Calculated properties

Calculations on hexagonal InFeO₃ in #194 with r2SCAN+U yield an average volume per atom of 11.8 Å³/atom. Experiment gives InFeO3 (P63/mmc) a volume of 11.67 Å³/atom (296 K, diffraction). Calculations on HgNa₂GeTe₄ in #121 with HSEsol yield an average volume per atom of 29.0 Å³/atom. Calculations on TiSnF8 in P2/c with r2SCAN+rVV10 yield an average volume per atom of 13.3 Å³/atom. Calculations on SnLi₄S₃ in #59 with r2SCAN yield an average volume per atom of 18.4 Å³/atom. Calculations on Lu4IrAu3 in Pmm2 (no spin) with r2SCAN yield an average volume per atom of 21.6 Å³/atom. Calculations on Al₃Fe₄Mn₅ in #12 with r2SCAN yield an average volume per atom of 13.5 Å³/atom. With r2SCAN+U, we obtain for Al₂Mn₂O₇ in #12 an average volume per atom of 10.0 Å³/atom. Calculations on MoNbO₅Br in #8 with r2SCAN+rVV10 yield an average volume per atom of 15.3 Å³/atom. With r2SCAN, we obtain for SrGe(PO4)2 in C2/m an average volume per atom of 12.2 Å³/atom. As measured, SrGe(PO4)2 (C2/c) has a volume of 12.17 Å³/atom (293 K, diffraction). With r2SCAN, we obtain for TcTi₃ in #225 an average volume per atom of 16.0 Å³/atom. Calculations on AlLi₈ in #148 with PBE yield an average volume per atom of 18.3 Å³/atom. With r2SCAN, we obtain for Na2CaAl2Si2B12 in I4/mmm (no spin) an average volume per atom of 12.3 Å³/atom.